In the lab, SrTiO3 (Pm-3m) shows a volume of 11.91 Å³/atom (diffraction). Within AM05, cubic perovskite SrTiO3 is found to have an average volume per atom of 11.9 Å³ per atom.
Within HSEsol, Al4 Cu3 Li1 O8 (C2) is found to have a calculated E_g of 2.77 eV.
Within HSE06, Li2VNbO6 (R3) is found to have a calculated E_g of 3.91 eV.
In the lab, Ni1 Si1 (Pnma) shows a highest zone-centre phonon of 398 cm⁻¹ (film, Raman scattering at room temperature). Ni1 Si1 (Pmmn) (under uniaxial strain of -2.25% in the [100] direction, other dimensions fixed) was studied in LDA (remark: without LO-TO splitting), where its maximum zone-center phonon frequency (no LO-TO splitting) equals 437 cm^-1.
Mg3 S1 Se2 (P-3m1) was studied in LDA, where its ΔH_f equals -1.31 eV/atom.
cubic CaHfO3 was studied in CHGNet 0.3.0 (machine-learned potential), where its lowest optical phonon frequency at Γ (imaginary shown as negative) equals -98.46 cm^-1.
CoAsO3 (R3c) (+3% biaxial strain in the (0001) plane) was studied in PBE (remark: doubtful: the gap is so narrow that the bands may be crossed or inverted), where its calculated E_g equals 0.12 eV.
Experimentally, unstrained Al1 P1 S4 (P222) has a volume of 23.99 Å³/atom (diffraction). Within PET-MAD-S 1.6+D3(BJ) (machine-learned potential), Al1 P1 S4 (P-42c) (biaxial ε_∥ = +1.6%, (001) plane) is found to have an average volume per atom of 24.4 Å³ per atom.
Within LDA+U, Hf2 O8 V1 W1 (Pm) (in the WTi2VO8 lattice) is found to have a mean density of states in a window of roughly ±0.4 eV centred on E_F of 0.153 states/eV per atom, a spin polarization near the Fermi level of 13.00 % and a maximum local spin moment of 1.706 Bohr magnetons.
Within LDA, Pb2STe (C2/m) (R-3m order) (remark: doubtful: it includes the strain energy of another functional's geometry) is found to have a total energy with respect to the C2/m-ordered phase of -19.38 meV/atom.
As measured, W0.5Mo0.5S2 (alloy, P63/mmc) at ambient pressure has a smallest direct gap of 1.92 eV (80 K, reflectance). ordered W0.5Mo0.5S2 (Pmma) (at 4 gigapascals) was studied in GW (G0W0 from PBE), where its calculated minimum direct band gap equals 1.663 eV.
Within PBE, MoSi2-type Hf2Cu is found to have a lowest optical phonon frequency at Γ (imaginary shown as negative) of 125.4 cm^-1.
Ag2 Cu1 Sn1 (Pmn21) (biaxial ε_∥ = +1.6%, (100) plane) was studied in MACE-MPA-0 (machine-learned potential), where its strain energy equals 2.066 meV/atom and its avg. in-plane stress (+ = tension) equals 1.139 GPa.
Within HSE06@PBE, Li1 Na1 Nb2 O6 (R3) (biaxial ε_∥ = +3%, (11-20) plane) is found to have a calculated E_g of 5.86 eV.
B1 C2 N1 (P2221) (uniaxial [001] strain of -1%) was studied in PBEsol, where its static dielectric constant equals 6.7.
Within Tersoff (force field), ordered Ge0.4Si0.6 (R3m) (+3% biaxial strain in (0001), no Poisson relaxation) is found to have a strain energy of 24.73 meV/atom and an avg. in-plane stress (+ = tension) of 5.877 GPa.
Experimentally, Co2 Nb1 (Fd-3m) has a Young's modulus of 290 GPa (nanoindentation). Within PET-OMat-S (machine-learned potential), Co2 Nb1 (Fd-3m) is found to have a polycrystalline shear modulus in the Voigt-Reuss-Hill approximation of 111.3 GPa, a modulus of elasticity (Hill average) of 282.2 GPa, an elastic modulus C11 of 325.1 GPa, an elastic modulus C12 of 140.8 GPa, an elastic modulus C44 of 126.3 GPa and an isotropic Poisson ratio (VRH) of 0.267.
Ag1 Al1 Cu1 Pt1 (Pmmm) was studied in EAM (force field) (remark: doubtful: it relaxed to a cell whose proportions differ from the given one's by over 8%), where its polycrystalline shear modulus in the Voigt-Reuss-Hill approximation equals 52.48 GPa, its modulus of elasticity (Hill average) equals 140.2 GPa, its isotropic Poisson ratio (VRH) equals 0.336, its speed of sound (longitudinal, polycrystalline) equals 4.357 km/s, its polycrystalline shear wave velocity equals 2.167 km/s and its elastic-constant Debye temperature T_D equals 296.1 K.
Al1 As1 Ga1 Sb1 (Pmm2) was studied in PBEsol, where its average volume per atom equals 25.8 Å³ per atom.
Within vdW-DF-cx, GaAl3S6 (R-3) is found to have an electron band mass of 0.24 m_e.
Within r2SCAN, Ag1 Cl6 K2 Sb1 (Fm-3m) is found to have an average volume per atom of 29.6 Å³ per atom.
As measured, unstrained F2 Ge1 (P212121) has a volume of 16.73 Å³/atom (diffraction). F2 Ge1 (Pnma) (biaxial ε_∥ = +1.5%, (010) plane) was studied in LDA, where its average volume per atom equals 14.5 Å³ per atom.
Be3 Hg1 Mg1 S5 (R3m) was studied in PET-OMat-S (machine-learned potential), where its polycrystalline shear modulus in the Voigt-Reuss-Hill approximation equals 35.62 GPa, its modulus of elasticity (Hill average) equals 91.07 GPa, its isotropic Poisson ratio (VRH) equals 0.279, its speed of sound (longitudinal, polycrystalline) equals 5.564 km/s, its polycrystalline shear wave velocity equals 3.083 km/s and its elastic-constant Debye temperature T_D equals 388.2 K.
Within HSE06@PBE, Cd1 Mg1 O4 Zn2 (P3m1) is found to have a calculated minimum direct band gap of 1.932 eV.